[DFT-PBEsol] Hg4SSeTe2 (Ama2, #40): energy relative to the ordered I-42m structure = -5.499 meV atom⁻¹
[DFT-r2SCAN] CSi7 (P-4m2, #115): C33 = 199.7 GPa, C44 = 92.82 GPa, Poisson's ratio (Hill) = 0.215, estimated Vickers hardness (empirical correlation) = 11.79 GPa, speed of sound (longitudinal, polycrystalline) = 9.291 km/s, polycrystalline shear wave velocity = 5.595 km/s
[DFT-r2SCAN] MgCu3S3Te (P3m1, #156): formation energy from the elements = -0.50 eV atom⁻¹
[SG4] Cd2SnO4 (Fddd, #70): incompressibility = 95 GPa
[PET-OMat-S (machine-learned potential)] Al (Fm-3m): incompressibility = 76 GPa; vs experimental value: bulk modulus = 75 GPa (293 K)
[optB88-vdW] U2Ta (P6/mmm, #191): DOS near EF (about ±0.2 eV) = 1.583 states/eV per atom, mean magnitude of the group velocity on the Fermi surface = 2.098 10⁵ m/s
[PET-OMat-S (machine-learned potential)] AuBe5-type UNi5, +3% biaxial strain parallel to (111): energy relative to the unstrained structure = 22.09 meV atom⁻¹, average in-plane stress (σxx + σyy)/2 (tensile > 0) = 8.616 GPa
[DFT-HSE06] PbGe4SiN8 (I-4, #82), uniaxially strained by +0.8% along [001]: calculated min. direct gap = 2.783 eV, energy relative to the unstrained structure = 0.349 meV atom⁻¹, uniaxial stress (tension positive) = 1.306 GPa
[MACE-MPA-0 (machine-learned potential)] Sc9Al3O2 (P-3m1) (remark: without LO-TO splitting): top zone-centre optical mode = 399 1/cm
[TM] SnCd2ZnSe4 (P1): electron effective mass = 0.54 m_e
[N12-SX] Sr3SnGe5P6 (Cm, #8), keeping the Ca3SnGe5P6 lattice (remark: doubtful: the gap is so narrow that the bands may be crossed or inverted): calculated min. direct gap = 0.528 eV
[DFT-r2SCAN] InSc3N4 (Imm2): formation energy from the elements = -1.56 eV atom⁻¹
[MACE-MPA-0 (machine-learned potential)] Hf11Ru (Immm, #71), -3.6% biaxial strain parallel to (010): energy relative to the unstrained structure = 16.45 meV atom⁻¹, average in-plane stress (σxx + σyy)/2 (tensile > 0) = -3.160 GPa
[rVV10] VS3 (P-1), +4.5% shear strain between [100] and [010]: DOS near EF (about ±0.4 eV) = 0.298 states/eV per atom, maximum local spin moment = 0.930 μB, energy relative to the unstrained structure = 3.304 meV atom⁻¹, shearing stress (τ) = 1.288 GPa
[PET-OMat-S (machine-learned potential)] Na2MoF6 (P-31m, #162) (remark: without LO-TO splitting): top zone-centre optical mode = 559 1/cm
[DFT-PBEsol] In4AlP3Bi2 (I-4m2, #119): cell volume per atom = 28.9 Å³/atom
[SevenNet-0 (machine-learned potential)] AlTi4W5 (P4/mmm, #123) (remark: doubtful: it relaxed to a cell whose proportions differ from the given one's by over 8%): cell volume per atom = 15.7 Å³/atom
[DFT-PBEsol] LuInSn2 (P4/nmm, #129): incompressibility = 65 GPa
[DFT-PBEsol] Ti3Ni4Ge2Si2 (Immm, #71): cell volume per atom = 13.1 Å³/atom
[DFT-r2SCAN] Ba4PbSeI2 (P2/m), -3% biaxial strain in the (001) plane: calculated band gap Eg = 0.00 eV
[DFT-PBEsol] Sr2Pd2Ag (Immm, #71): formation energy from the elements = -0.51 eV atom⁻¹
[rSCAN] Ni2GeSi (P4/nmm) (remark: doubtful: it includes the strain energy of another functional's geometry): formation energy from the elements = -0.27 eV atom⁻¹
[vdW-DF2] NiWO4 (P2/c), +2% biaxial strain in the (010) plane: maximum local spin moment = 1.579 μB, median energy of optical transitions = 4.154 eV, energy relative to the unstrained structure = 6.411 meV atom⁻¹, average in-plane stress (σxx + σyy)/2 (tensile > 0) = 4.514 GPa; vs experimental value: NiWO4 (P2/c): ordered moment = 2.25 μB (for Ni, by neutron diffraction, on a single crystal)
[DFT-r2SCAN] Ca4Zn2Al (R-3m): cell volume per atom = 27.9 Å³/atom